{"formula": "Tl₄BaK", "sg": "P6̄m2, no. 187", "xc": "r²SCAN", "computed band gap Eg [eV]": 0.00}
{"formula": "YbSbO₄", "sg": "Cmmm, no. 65", "xc": "HSE06", "computed band gap Eg [eV]": 3.21}
{"formula": "Sc₂ZnSeS₃", "sg": "R3̄m, no. 166", "xc": "HSE06", "computed band gap Eg [eV]": 1.27}
{"formula": "Ba₂SiTe₄", "sg": "P2₁/m, no. 11", "xc": "HSE06", "computed band gap Eg [eV]": 1.85}
{"formula": "SiB₄CO₆", "sg": "P6₃mc, no. 186", "xc": "HSE06", "computed band gap Eg [eV]": 7.03}
{"formula": "NaGaBr2Cl2", "sg": "Fmm2", "xc": "DD-r2SCANH with spin-orbit coupling", "computed band gap Eg [eV]": 6.83}
{"formula": "CdEuSi", "sg": "P6̄m2, no. 187", "xc": "r²SCAN", "computed band gap Eg [eV]": 0.00}
{"formula": "RuAlBa₂O₆", "sg": "P4/mmm, no. 123", "xc": "r²SCAN", "computed band gap Eg [eV]": 1.18}
{"formula": "baddeleyite-type NbON", "sg": "P21/c", "xc": "HSE06", "computed band gap Eg [eV]": 2.76, "observed": "NbON (P21/c): band gap 2.1 eV (film)"}
{"formula": "AcCuCl4", "sg": "I41/a", "xc": "HSE06 with spin-orbit coupling", "computed band gap Eg [eV]": 4.50}
{"formula": "Li₂N₃Cl", "sg": "P2₁/m, no. 11", "xc": "PBE", "computed band gap Eg [eV]": 4.71}
{"formula": "BiPbO₂F", "sg": "P1̄, no. 2", "xc": "HSE06", "computed band gap Eg [eV]": 3.20}